Calculated properties

[r2SCAN+rVV10] hexagonal TcCl3 (P-62m, No. 189): V/N = 23.2 A^3/atom [observed: TcCl3 (C2/m): volume 21.35 Å³/atom (100 K, diffraction)]
[r2SCAN+U] KMn6O12 (P-1) (remark: the magnetic order is undecided): net magnetization = 0.68 μ_B/atom
[r2SCAN+U] orthorhombic MnO (Pmn2_1, No. 31): highest magnetic moment on any atom = 4.02 μ_B, volume magnetization μ0M = 0.00 T, energy change from FM to the most stable non-FM ordering = -127 meV per magnetic atom [observed: MnO (rocksalt with rhombohedral distortion below the Neel temperature, Fm-3m): ordered moment 4.892 μB (for Mn)]
[r²SCAN] rhombohedral La3Mn2Ga3O12 (R3, No. 146): density ρ = 6.81 g/cm^3, decomposition energy (negative if stable) = 71 meV per atom, energy of cohesion = 5.74 eV per atom
[r2SCAN+rVV10] tetragonal CsBrCl3 (I4/mmm, No. 139): V/N = 32.9 A^3/atom
[r2SCAN+rVV10] orthorhombic HgTe (Cmce, No. 64) (remark: the crystal is unstable): energy released on O2 uptake = 3.18 eV per molecule
[r²SCAN] orthorhombic Y3GaGe (Pnma, No. 62): highest magnetic moment on any atom = 0.10 μ_B, volume magnetization μ0M = 0.04 T, absolute value of the spin polarization at EF = 27 %, energy change from FM to the most stable non-FM ordering = 34 meV per magnetic atom
[r²SCAN] O3-NaRhO2: formation energy from the elements = -1.35 eV per atom